Computed values

orthorhombic AlClO (Pmmn) by HSE06+D3(BJ) => cell volume per atom 14.4 Å³ per atom [experiment: volume 16.71 Å³/atom (diffraction)]
CsRbCa2Sb2 (P4mm) by r2SCAN => lowest ω$_{opt}$(Γ) (< 0 if imaginary) 45.76 cm⁻¹, average lattice thermal conductivity at room temperature 1.220 W/(m·K), κ$_{ph}$(300 K) perpendicular to the c axis 1.508 W/(m·K), c-axis component of the lattice thermal conductivity tensor at room temperature 0.646 W/(m·K), mean κ$_{lat}$ of the monoisotopic crystal at room temperature 1.240 W/(m·K)
InTe-II by r2SCAN => bulk modulus 46 GPa [experiment: bulk modulus 69.7 GPa (6-coordinate)]
tetragonal BaHfN$_{2}$ (P4/nmm) by HSE06 => calculated E$_{g}$ (direct) 2.358 eV [experiment: smallest direct gap 2.18 eV (298 K, diffuse reflectance)]
beta′-MoO$_{3}$, +2% biaxial strain in the (001) plane by r2SCAN => static relative permittivity 33.9 [experiment: unstrained MoO3 (Pnma): static permittivity 18 (298 K, at 1-40 kHz)]
monoclinic HNaTe (P2$_{1}$/m) by r2SCAN50+SOC => calculated bandgap 4.98 eV
tetragonal P$_{2}$SnZn (P$\bar{4}$m2), +2% biaxial strain in the (001) plane by PBEsol => calculated E$_{g}$ (direct) 0.426 eV [experiment: unstrained P2SnZn (chalcopyrite, I-42d): band gap 1.6 eV (direct, approximate value)]
tetragonal MgO$_{4}$Se (I$\bar{4}$) by HSEsol => cell volume per atom 18.9 Å³ per atom
hexagonal GaHf$_{2}$N (P6$_{3}$/mmc) by MS1 => cell volume per atom 15.2 Å³ per atom
tetragonal AgGa$_{4}$LaMg (P4/mmm) by SOGGA => formation energy per atom -0.29 eV atom⁻¹
rhombohedral AsB$_{2}$Sb (R3m), +0.8% biaxial strain in the (0001) plane by WC => calculated bandgap 0.84 eV
MnCdCl2 (C2/m) by r2SCAN => bulk modulus 11 GPa
tetragonal Al$_{2}$Cu$_{4}$TiZn (P4/mmm) by PBEsol => formation energy per atom -0.22 eV atom⁻¹
Ti2CoP (Amm2) by SevenNet-0 (machine-learned potential) => lowest ω$_{opt}$(Γ) (< 0 if imaginary) 129.2 cm⁻¹
monoclinic PdSn$_{3}$Y$_{2}$ (Cm) by PBEsol => calculated bandgap 0.00 eV
cubic AlCoMn$_{2}$ (F$\bar{4}$3m), +0.5% uniaxial strain along [001] by PBEsol+DMFT => calculated bandgap 0.00 eV
rhombohedral MgO$_{6}$Sc$_{2}$Si (R$\bar{3}$) by r2SCAN => density 4.023 g cm⁻³, average nearest-neighbor distance 1.870 angstrom, lattice parameter along the a axis 5.188 angstrom, c 12.66 angstrom, mean bond length between the Sc site and its 3 nearest neighbours 2.053 angstrom
trigonal STeV (P3m1) by LDA => electronic density of states near the Fermi level (within about 0.2 eV) 1.021 states/eV per atom, largest local spin magnetic moment μ$_{spin}$ 0.012 μB
rhombohedral As$_{4}$Ga$_{3}$In$_{2}$N (R3m), +2% biaxial strain in the (0001) plane by PET-OMat-S (machine-learned potential) => lowest ω$_{opt}$(Γ) (< 0 if imaginary) 33.94 cm⁻¹
rhombohedral AlGa$_{2}$In$_{2}$N$_{5}$ (R3m) by r2SCAN+SOC => formation energy per atom -0.52 eV atom⁻¹
orthorhombic BaO$_{2}$ (Immm) by PBEsol => cell volume per atom 17.8 Å³ per atom [experiment: BaO2 (I4/mmm): volume 16.33 Å³/atom (diffraction)]
monoclinic C$_{2}$FeN$_{2}$Se$_{2}$ (C2/m) by r2SCAN+rVV10 (remark: not the ground state) => formation energy per atom 0.21 eV atom⁻¹
HfNbV2N4 (P3m1) by vdW-DF3-opt1 (remark: doubtful: it includes the strain energy of another functional's geometry) => formation energy per atom -1.42 eV atom⁻¹
orthorhombic AgAl$_{4}$Y (Immm) by PBEsol => formation energy per atom -0.21 eV atom⁻¹